When C22H14N2 (space group P2_1/c, #14) is calculated with r2SCAN+D3(BJ), the unit cell dimension a is 9.444 Å, the unit cell dimension b is 5.190 Å, the lattice parameter c is 15.14 Å, the ρ is 1.478 g/cm³, the average nearest-neighbor distance ⟨d_NN⟩ is 1.157 Å and the β (conventional cell) is 112.0 degrees.
When Fe2CoNi (space group P4/mmm) (-4.5% biaxial strain in the (110) plane) is calculated with r²SCAN, the net magnetization is 2.01 μ_B/atom.
When C10H8N2O2Te (space group P-1) is calculated with rVV10, the bulk modulus is 15 GPa.
We ran LDA on SnTe3 (space group P4/nmm, #129) (input structure in space group P21/m) and found that its bulk modulus is 54 GPa.
When InNbP2O8 (space group C2/m) is calculated with HSE06, the ρ is 3.358 g/cm³, the average nearest-neighbor distance ⟨d_NN⟩ is 1.668 Å, the unit cell dimension a is 8.745 Å, the unit cell dimension b is 5.225 Å, the lattice parameter c is 8.608 Å and the β (conventional cell) is 89.89 degrees.
We ran mBEEF on Cu3PSe4 (space group Pmn2_1, #31) (under uniaxial strain of +3% in the [100] direction) and found that its calculated band gap E_g is 0.46 eV. Experiment gives unstrained Cu3PSe4 (Pmn21) a band gap of 1.4 eV (powder, 295 K, diffuse reflectance).
We ran r²SCAN on MoAs2 (space group Cmc2_1, #36) (+2% (001) biaxial strain) and found that its unit cell dimension a is 3.342 Å, its unit cell dimension b is 12.00 Å, its lattice parameter c is 5.248 Å, its ρ is 7.756 g/cm³, its average nearest-neighbor distance ⟨d_NN⟩ is 2.477 Å and its shortest As–neighbor distance in the first coordination shell is 2.413 Å.
When V2MoGe2Si4 (space group C2, #5) (at p = 6 GPa) is calculated with PBEsol, the mean atomic volume is 13.0 Å³/atom.
When Ti2TaAl (space group P4/mmm) is calculated with PET-OMat-S (machine-learned potential), the stiffness matrix element C44 is 90.13 GPa and the isotropic Poisson ratio (VRH) is 0.352.
When MoMnAs (space group P-43m, #215) (+1.5% strain along the [110] axis, no transverse cell relaxation) is calculated with SG4, the average DOS within approximately ±0.4 eV of the Fermi level is 0.480 states/eV per atom, the strain energy is 2.985 meV/atom and the applied uniaxial stress (σ > 0 for tension) is 4.295 GPa.
When PdNi2B (space group Cmcm) is calculated with r2SCAN-L, the average DOS within approximately ±0.2 eV of the Fermi level is 0.623 states/eV per atom.
We ran mBJ on MgAg2SnSe4 (space group I-42m, #121) and found that its hole effective mass m_h* harmonically averaged over directions is 0.489 m0.
When Sc4SiSe2S (space group Cmmm, #65) is calculated with OFR2, the average DOS within approximately ±0.4 eV of the Fermi level is 0.409 states/eV per atom.
We ran PBEsol on TaZrTi2O8 (space group P422) and found that its mean atomic volume is 10.2 Å³/atom.
We ran rSCAN on Ca3STe2 (space group P-3m1) (remark: doubtful: it includes the strain energy of another functional's geometry) and found that its formation enthalpy is -2.04 eV/atom.
When Fe2CoPd3Ni2 (space group R3m, #160) is calculated with MACE-MPA-0 (machine-learned potential), the lowest ω_opt(Γ) (< 0 if imaginary) is 45.47 cm^-1.